crystal & symmetry & system & method & remark & result & experiment \\
\hline
MgYNi$_{4}$ & F-43m & - & MN12-L & - & density of states within about 0.2 eV of the Fermi level 0.618 states/eV per atom & - \\
CdGa$_{2}$ & I4/mmm & - & WC & - & density of states within about 0.2 eV of the Fermi level 0.385 states/eV per atom; mean Fermi velocity 12.33 10⁵ m/s & - \\
CsAg2AuS2 & C2/c & - & DFT-HSE06 & - & calculated band gap 2.8 eV & - \\
Mg$_{2}$VO$_{3}$ & P-3m1 & - & PET-OMat-S (machine-learned potential) & doubtful: it relaxed to a cell whose proportions differ from the given one's by over 8% & volume 10 Å³ per atom & - \\
RbTe & P-62m & at 2 GPa & DFT-PBEsol & - & volume 41 Å³ per atom & - \\
U$_{2}$PtC$_{2}$ & I4/mmm & - & DFT (LDA) & - & volume 15 Å³ per atom & - \\
calcium ferrite-type CaAl$_{2}$O$_{4}$ & - & pressurized to 12 GPa & EV93 & - & calculated smallest direct gap 5.225 eV & - \\
M'-YTaO4 & P2/c & +3.6% shear strain between [010] and [001] & optB88-vdW & - & hole mass (harmonic mean over directions) 2.011 m_e & - \\
Rb$_{2}$AgRuF$_{6}$ & Fm-3m & - & DFT-r2SCAN & - & net moment 0.1 μB per atom & - \\
Rb3Cs3Cd6AsP5 & P31m & - & PET-OMat-S (machine-learned potential) & - & volume 33 Å³ per atom & - \\
YNi$_{2}$In & P6$_{3}$/mmc & - & DFT-PBEsol & - & volume 17 Å³ per atom & - \\
Mg$_{2}$PbZnTe$_{4}$ & Pm & uniaxially strained by +1% along [100] & DFT-PBEsol & - & calculated smallest direct gap 1.342 eV & - \\
NaFeBi2O6 & R3 & - & r²SCAN+rVV10 & - & largest spin moment on one atom 4.080 μB & - \\
Ir7Co & I4/mmm & - & MACE-MPA-0 (machine-learned potential) & - & bulk modulus 391 GPa & - \\
SiI$_{3}$ & R-3 & - & HSE06+D3 & - & volume 46 Å³ per atom & volume 40.90 Å³/atom (173 K, diffraction) \\
Hf$_{3}$ZrS$_{5}$Te$_{3}$ & P3m1 & - & DFT (LDA) & doubtful: it includes the strain energy of another functional's geometry & energy of formation -1.4 eV per atom & - \\
Nb3MoRu2 & P4/mmm & - & DFT-PBEsol & without LO-TO splitting & top optical phonon 249 cm⁻¹ & - \\
SnZrSe$_{3}$Te & Pm & - & r²SCAN+rVV10 & - & energy of formation -0.8 eV per atom & - \\
C$_{4}$H$_{5}$F$_{3}$O$_{3}$ & P-1 & pressurized to 6 GPa & r²SCAN+D3(BJ)-ATM+SOC & - & volume 8 Å³ per atom & - \\
C6H12N2S4Sn & C2/c & - & optB88-vdW & - & calculated smallest direct gap 2.756 eV & - \\
tausonite (SrTiO$_{3}$) & - & - & DFT-PBEsol & - & onset of strong absorption (10 per μm) 2.605 eV; refractive index at 589 nm 2.911; extinction coefficient at 589 nm 0.021; refractive index at 193 nm 1.924 & refractive index 2.41 (cubic, 298 K) \\
SrCl$_{2}$ & P6$_{3}$/mmc & - & vdW-DF3-opt1 & - & volume 24 Å³ per atom & SrCl2 (Fm-3m): volume 28.30 Å³/atom (diffraction) \\
BaAg$_{2}$Ge$_{2}$ & I4/mmm & uniaxially strained by +2.4% along [100] & DFT-HSE06 & - & density of states within about 0.2 eV of the Fermi level 0.317 states/eV per atom & - \\
Sr$_{6}$IrO & P-31m & uniaxially strained by +1.6% along [0001] & PET-OMAD-S (machine-learned potential) & - & energy relative to the unstrained cell 1.747 meV/atom; uniaxial stress, positive in tension 0.897 GPa & - \\